DFT results

1. calcium squarate (CaC4O4) (I41/amd), +1.6% [100] uniaxial strain, lateral dimensions fixed: TM (remark: doubtful) hole mass (harmonic mean over directions) 3.180 m_e
2. VW3O8 (Pmmm): PBEsol energy of formation -2.1 eV/atom
3. CdTaNO2 (P4mm): PBEsol lowest optical phonon at the zone centre (negative if imaginary) -135.2 cm⁻¹
4. Cs2InF5 (P4/mmm), -0.75% biaxial strain in the (001) plane: SevenNet-0 (machine-learned potential) volume 25 Å³/atom
5. In3Al2P2Sb3 (R3m): r2SCAN lattice constant a 4.346 Å, lattice constant c 53.15 Å, density 4.732 g/cm³, mean distance to the nearest neighbour 2.587 Å
6. TiFeAs (P-62m): r2SCAN volume 13 Å³/atom
7. zinc oxide (ZnO) (P3m1), uniaxial strain ε = +2.4% along [11-20]: PBEsol mean electron mass 0.12 m_e; vs experiment: unstrained ZnO (hexagonal, P63mc): electron mass = 0.27 m_e (300 K)
8. Ti3TaCo4Al4 (Pmm2), +1% biaxial strain in the (001) plane: EAM (force field) (remark: doubtful: it relaxed to a cell whose proportions differ from the given one's by over 8%) volume 15 Å³/atom
9. y-yttrium disilicate, (010) plane strained biaxially by +1%: r2SCAN lattice constant a 5.092 Å, lattice constant b 8.008 Å, lattice constant c 7.417 Å, density 4.015 g/cm³, mean distance to the nearest neighbour 1.729 Å, shortest distance from O to its first shell of neighbours 1.610 Å; vs experiment: Y2Si2O7 (P21/m): a = 5.036, b = 8.065, c = 7.327 Å (single crystal, single-crystal X-ray diffraction, on the paper's own axes); unstrained Y2Si2O7 (phase not stated): density = 4.06 g/cm³
10. Be4ZnTe5 (R-3m): r2SCAN density 6.059 g/cm³, mean distance to the nearest neighbour 2.656 Å, lattice constant a 3.839 Å, lattice constant c 47.63 Å, mean distance from the Be site to its 6 nearest neighbours 2.698 Å
11. NbSn3S2Se6 (P3m1): r2SCAN+rVV10 density 5.559 g/cm³, mean distance to the nearest neighbour 2.643 Å, lattice constant a 3.716 Å, lattice constant c 24.65 Å, mean distance from the Nb site to its 6 nearest neighbours 2.599 Å
12. Ir4Ru5 (I4/mmm): PBEsol energy of formation 0.0 eV/atom
13. ZrIrNiSn (R3m), uniaxial strain ε = -2.4% along [11-20]: PBEsol density of states within about 0.2 eV of the Fermi level 0.685 states/eV per atom, mean Fermi velocity 3.428 10⁵ m/s, energy relative to the unstrained cell -1.211 meV/atom, uniaxial stress, positive in tension -1.177 GPa
14. SrSbS4 (P-1), (001) plane strained biaxially by +1.5%: LDA hole mass (harmonic mean over directions) 1.198 m_e
15. Zr3In (P63/mmc), at the lattice parameters of Ti3In: PBEsol density of states within about 0.2 eV of the Fermi level 0.784 states/eV per atom
16. TiPt2Se3Te3 (P3m1): r2SCAN+rVV10 density 8.062 g/cm³, mean distance to the nearest neighbour 2.611 Å, lattice constant a 3.827 Å, lattice constant c 17.18 Å, mean distance from the Ti site to its 6 nearest neighbours 2.700 Å
17. MnFe3Co (I4mm), on the lattice of MnFe3Pt: PBEsol calculated band gap 0.0 eV
18. ZrAgSi2 (P4/nmm): PBEsol energy of formation -0.5 eV/atom
19. CuGaBr4 (I-4): HSE06 energy of formation -0.9 eV/atom
20. GeO2 (P21): PBEsol mean electron mass 0.48 m_e
21. HfWAg (P4/nmm): LDA (remark: doubtful: it includes the strain energy of another functional's geometry) energy of formation -0.1 eV/atom
22. Sr4ZnCdGe4O2S12 (P-4): LDA mean electron mass 0.25 m_e
23. Ca2GaTe4 (P21/m), at the lattice parameters of Ba2GaTe4: optB88-vdW density of states within about 0.4 eV of the Fermi level 0.122 states/eV per atom
24. AlGaTe2 (Cm), -1.5% biaxial strain in the (001) plane: r2SCAN+D3(BJ) hole mass (harmonic mean over directions) 0.327 m_e, energy relative to the unstrained cell 4.037 meV/atom, mean in-plane stress, positive in tension -1.432 GPa
25. CsMgP (P4/nmm): PBEsol calculated smallest direct gap 1.298 eV
26. La2Ir4GaSn3 (P-4m2): PBEsol density of states within about 0.2 eV of the Fermi level 0.660 states/eV per atom
27. HfSiO4 (Cmmm), +2.4% biaxial strain in the (010) plane, other dimensions held: PBEsol hole mass (harmonic mean over directions) 1.650 m_e, mean in-plane stress, positive in tension 16.52 GPa
28. C3H6N8 (P-1), +1% biaxial strain in the (001) plane: PET-OMat-S+D3(BJ) (machine-learned potential) energy relative to the unstrained cell 0.255 meV/atom, mean in-plane stress, positive in tension 0.466 GPa
29. CrV2WN4 (P-6m2): PET-OMat-S (machine-learned potential) lowest optical phonon at the zone centre (negative if imaginary) 119.4 cm⁻¹
30. lutetium pyrosilicate (Lu2Si2O7) (Fd-3m), at the lattice parameters of Sc2Si2O7: r2SCAN mean distance to the nearest neighbour 1.838 Å, mean distance from the Lu site to its 2 nearest neighbours 2.014 Å
31. NaAgTlPO4 (I-4): RPA@r2SCAN energy of formation -1.8 eV/atom
32. CdCr2SnO6 (R3): HSE06 calculated band gap 3.6 eV